First-principles data

DFT-LDA predicts that tetragonal ZnTl2Cl2 (I4/mmm) has an effective mass of electrons of 0.35 m₀.
PET-MAD-S 1.6 (machine-learned potential) predicts that cubic Rb2NaZnF6 (Fm-3m) has a bulk elastic modulus of 45 GPa.
SevenNet-l3i5 (machine-learned potential) predicts that trigonal NaScCdCl6 (P3) (remark: without LO-TO splitting) has a highest-frequency Γ mode without LO–TO splitting of 291 cm⁻¹.
G0W0+BSE predicts that triclinic SrYF5 (P-1) has an EB of the lowest-lying direct exciton of 1.436 eV, an E_opt (first bright exciton) of 8.421 eV and a n_BSE(589 nm) of 1.449.
BLYP predicts that orthorhombic BeHgCdSe3 (Imm2) has a softest optical mode frequency at q = 0 (negative if unstable) of 26.18 cm⁻¹.
r2SCAN-L gives tetragonal ZnPd5As (P4/mmm) (at the lattice parameters of MgPd5As) a theoretical E_gap of 0.00 eV.
As measured, KSnSb (P63mc) has an optical gap of 0.54 eV (from a Tauc plot for an indirect gap, at an unstated temperature, by diffuse reflectance). DFT-LDA predicts that KSnSb (R3m) has a theoretical E_gap of 0.31 eV.
mTASK gives orthorhombic Mg3Cd2ZnO6 (Amm2) a theoretical Eg^dir of 2.869 eV.